Calculated properties

Cu₂HgIn₂S₅ (space group Cm, no. 8) was studied in DFT-r2SCAN, where its calculated bandgap energy equals 0.00 eV.
As measured, CaAgSb (Pnma) has a volume of 24.75 Å³/atom (diffraction). Within DFT-r2SCAN, CaAgSb (space group P6̄m2, no. 187) is found to have an average volume per atom of 26.0 Å3/atom.
Ni₅Cu (space group P4/mmm, no. 123) was studied in EAM (force field), where its average volume per atom equals 11.0 Å3/atom.
Ag₂CuSn₂ (space group C2/m, no. 12) (fixed Ag₂CuAl₂ cell) was studied in DFT-PBEsol, where its near-Fermi-level density of states (DOS, window half-width ≈ 0.2 eV) equals 0.289 states/eV per atom.
Rb₃NbO₄ (space group I4̄2m, no. 121) was studied in SevenNet-l3i5+D3(BJ) (machine-learned potential), where its average volume per atom equals 24.3 Å3/atom.
Ta₃Mo₄ (space group I4mm, no. 107) was studied in PET-OMat-S (machine-learned potential) (remark: without LO-TO splitting), where its highest optical phonon frequency at Γ equals 249 cm^-1.
Within MACE-MPA-0 (machine-learned potential), Cu6SnO8 (space group Fm-3m) (at 6 GPa) is found to have an average volume per atom of 12.8 Å3/atom.
cesium tetrachloromanganate(II) (space group I4/mmm, no. 139) was studied in LMBJ (remark: not the ground state), where its net spin moment equals 0.71 μB per atom.
Within PET-MAD-S 1.6 (machine-learned potential), Ti₂Nb₃Ru₅ (space group P4/mmm, no. 123) is found to have an average volume per atom of 15.5 Å3/atom.
Within HSE12s, Cs₃SeO₄F (space group I4/mcm, no. 140) is found to have a calculated bandgap energy of 6.56 eV.
La₅As₄Sb (space group I4/mmm, no. 139) was studied in DFT-PBEsol, where its near-Fermi-level density of states (DOS, window half-width ≈ 0.2 eV) equals 0.104 states/eV per atom.
ZrTe2 (space group P63mc) was studied in DFT-r2SCAN, where its near-Fermi-level density of states (DOS, window half-width ≈ 0.2 eV) equals 0.247 states/eV per atom.
Bi₂GeO₅ (space group Cmc2₁, no. 36) (-2.4% axial strain in the [010] direction) was studied in MACE-MPA-0 (machine-learned potential), where its E_strained − E_unstrained equals 2.635 meV atom⁻¹ and its uniaxial stress σ (positive in tension) equals -2.293 GPa.
Within DFT-PBEsol, MnPt7 (space group I4/mmm) is found to have an average volume per atom of 14.8 Å3/atom.
InGa₂Al₃As₆ (space group P3m1, no. 156) (-1.6% axial strain in the [112̄0] direction) was studied in DFT-HSE06, where its average volume per atom equals 23.4 Å3/atom.
Within DFT (LDA), Zn2SbTi3O8 (space group R-3m) (+2% biaxial strain in the (10-10) plane) is found to have a near-Fermi-level density of states (DOS, window half-width ≈ 0.4 eV) of 0.362 states/eV per atom.
Pb₅SnS₃Te₃ (space group P3m1, no. 156) was studied in WC, where its average volume per atom equals 28.8 Å3/atom.
Within SevenNet-0 (machine-learned potential), silver orthotellurate (space group R3̄, no. 148) (remark: doubtful: it relaxed to a cell whose proportions differ from the given one's by over 8%) is found to have a lowest optical phonon frequency at Γ (imaginary shown as negative) of 38.25 cm^-1.
Within rMS-RPBEl, iron mononitride (space group I4/mmm, no. 139) is found to have a near-Fermi-level density of states (DOS, window half-width ≈ 0.4 eV) of 0.888 states/eV per atom and a maximum atom-resolved spin moment of 2.193 μ_B.
lithium gallium selenide (space group Pccm, no. 49) (ordering with Pccm symmetry, 50% of pairs unlike) was studied in rev-vdW-DF2, where its E_f equals -0.80 eV/atom.
VFeCoGa (space group F-43m) was studied in DFT (LDA) (remark: doubtful: the smearing may have much effect on the result), where its near-Fermi-level density of states (DOS, window half-width ≈ 0.2 eV) equals 1.213 states/eV per atom, its spin polarisation in the vicinity of the Fermi level equals 28.88 % and its maximum atom-resolved spin moment equals 0.298 μ_B.
beryllium sulfide (space group P3̄m1, no. 164) was studied in GLLB-SC, where its calculated min. direct gap equals 6.825 eV.
C₁₂H₁₂S₄ (space group P2₁/c, no. 14) was studied in DFT (LDA), where its calculated bandgap energy equals 1.16 eV.
Measurements on HgS (F-43m) find an optical gap of 0.54 eV (film, absorption edge from transmission and reflection). Within HLE16, zinc blende mercury sulfide (+3.6% axial strain in the [110] direction) is found to have a calculated bandgap energy of 0.57 eV.
Within DFT-PBEsol, Ni₂Mo₂AgCu₃ (space group P4mm, no. 99) is found to have a near-Fermi-level density of states (DOS, window half-width ≈ 0.2 eV) of 0.718 states/eV per atom.
MgCdZnHgTe4 (space group Pmm2) (-2% uniaxial strain along [010]) was studied in DFT-PBEsol, where its hole eff. mass (directional harmonic avg.) equals 0.170 mₑ, its E_strained − E_unstrained equals 1.883 meV atom⁻¹ and its uniaxial stress σ (positive in tension) equals -0.904 GPa.
wurtzite magnesium selenide (-1.5% axial strain in the [112̄0] direction) was studied in TASK, where its hole eff. mass (directional harmonic avg.) equals 0.768 mₑ.
Lu₆Se₅ (space group C2/m, no. 12) ((001)-plane biaxial strain: -1.6%) was studied in SOGGA, where its near-Fermi-level density of states (DOS, window half-width ≈ 0.4 eV) equals 0.539 states/eV per atom.
Al₂PAs (space group R3m, no. 160) was studied in DFT-HSE06, where its energy relative to the I4̄2d ordering equals 5.238 meV atom⁻¹.
Within DFT-r2SCAN, MgHg₅S₂Te₄ (space group P3m1, no. 156) ((0001) in-plane biaxial strain of +2.4%, no out-of-plane cell relaxation) is found to have an E_strained − E_unstrained of 10.61 meV atom⁻¹ and a half-trace of the in-plane stress tensor (compression negative) of 2.119 GPa.
Within DFT-HSE06, TiNbMo2O6 (space group R3) (at 5 GPa) is found to have a maximum atom-resolved spin moment of 1.954 μ_B.
Within SevenNet-0 (machine-learned potential), Fe₈Mn₃Pt₂Ni₃ (space group Amm2, no. 38) (remark: doubtful: it relaxed to a cell whose proportions differ from the given one's by over 8%) is found to have an E_f of -0.01 eV/atom.